{"compound": "WCo2Pt", "space_group": "#119", "system": "spin polarization neglected", "method": "LDA (VWN)", "calculated Eg [eV]": 0.00}
{"compound": "C4H10N2O4", "space_group": "#19", "system": "ε_biax = -1.5% in the (001) plane", "method": "HSE06+D3", "calculated Eg [eV]": 6.61, "experiment": "unstrained C4H10N2O4 (P212121): optical gap = 5.1 eV (single crystal, UV-vis absorbance and diffuse reflectance edge)"}
{"compound": "NbS2", "space_group": "#166", "system": "+4.5% [1-100] uniaxial strain", "method": "rVV10", "calculated Eg [eV]": 0.00, "experiment": "unstrained NbS2 (phase not stated): band gap = 0 eV (a metal, no gap)"}
{"compound": "C10H24Cu2N4O8", "space_group": "P-1", "method": "HSE12s", "remark": "not the ground state", "calculated Eg [eV]": 4.63}
{"compound": "CaWO4", "space_group": "I41/a", "system": "+1.5% uniaxial strain along [001]", "method": "GW (G₀W₀@PBE)", "calculated Eg [eV]": 6.09}
{"compound": "Na2TlSbO4", "space_group": "#121", "method": "LAK", "calculated Eg [eV]": 2.95}
{"compound": "MgZn5O6", "space_group": "C222", "method": "HSE06+D3(BJ)", "calculated Eg [eV]": 2.80}
{"compound": "TaNbSn4", "space_group": "#97", "system": "ε_biax = +1.5% in the (110) plane", "method": "PBEsol+DMFT", "calculated Eg [eV]": 0.00}
{"compound": "LaIr2Zn2", "space_group": "#139", "method": "hybrid DFT (HSE06)", "calculated Eg [eV]": 0.00}
{"compound": "BaPbMnO4", "space_group": "#107", "method": "MS-PBEl", "calculated Eg [eV]": 0.43}
{"compound": "Cd3HgS2Se2", "space_group": "#160", "method": "GW (G₀W₀@r²SCAN)", "calculated Eg [eV]": 1.07}
{"compound": "ScBi3V2O9", "space_group": "#12", "method": "hybrid DFT (HSE06)", "remark": "doubtful: the run may have ended in a false, metastable or unconverged electronic or spin state", "calculated Eg [eV]": 0.00}
{"compound": "Ni3Co", "space_group": "#194", "system": "(0001) plane strained biaxially by +2.4%, remaining dimensions unchanged", "method": "hybrid DFT (HSE06)", "calculated Eg [eV]": 0.00}
{"compound": "Ni2Al", "space_group": "I4/mmm", "method": "LAK", "calculated Eg [eV]": 0.00}
{"compound": "InAlPSb", "space_group": "#11", "system": "ε_biax = +2% in the (001) plane", "method": "HSE12s", "calculated Eg [eV]": 0.00}
{"compound": "Pt2Al3", "space_group": "#164", "system": "shear strain of +0.75% between the [0001] and [1-100] directions", "method": "hybrid DFT (HSE06)", "calculated Eg [eV]": 0.00}